Calculated properties

According to r2SCAN, orthorhombic Co3FeNi4 (space group Immm) has a V/N of 10.8 Å³ per atom.
At the LDA level, RhCu2Al3 (space group P-3m1) shows a V/N of 12.7 Å³ per atom.
Measurements on unstrained Ni3Sn (Pm-3m) find a volume of 13.03 Å³/atom (diffraction). At the PET-OMat-S (machine-learned potential) level, L12 Ni3Sn (space group Pm-3m) (-2.4% uniaxial strain along [001]) shows a V/N of 12.8 Å³ per atom.
At the PBEsol level, hexagonal SZr2 (space group P63/mmc) shows a V/N of 19.7 Å³ per atom.